[DFT (LDA)] B4PBiSb2 [R3m]: volume = 16.7 Å³ per atom
[SevenNet-l3i5 (machine-learned potential)] titanium gallium nitride Ti2GaN [R3m]: volume = 13.1 Å³ per atom
[DFT-PBEsol] intermetallic Fe3Cu4Ga [P4/mmm]: volume = 11.6 Å³ per atom
[DFT-r2SCAN] hafnium ruthenium phosphide HfRu2P2 [I4/mmm]: volume = 14.5 Å³ per atom
[DFT-HSE06] intermetallic BaPdZn2 [R3m]: volume = 25.0 Å³ per atom
[HSEsol] intermetallic RhNi2Sn [P4/mmm]: volume = 13.2 Å³ per atom
[DFT-PBEsol] omega-phase Zr: volume = 22.2 Å³ per atom; vs experiment: Zr (Im-3m): volume 23.72 Å³/atom (diffraction)
[DFT-PBEsol] AgCuIn2SeSTe2 [P1]: volume = 27.4 Å³ per atom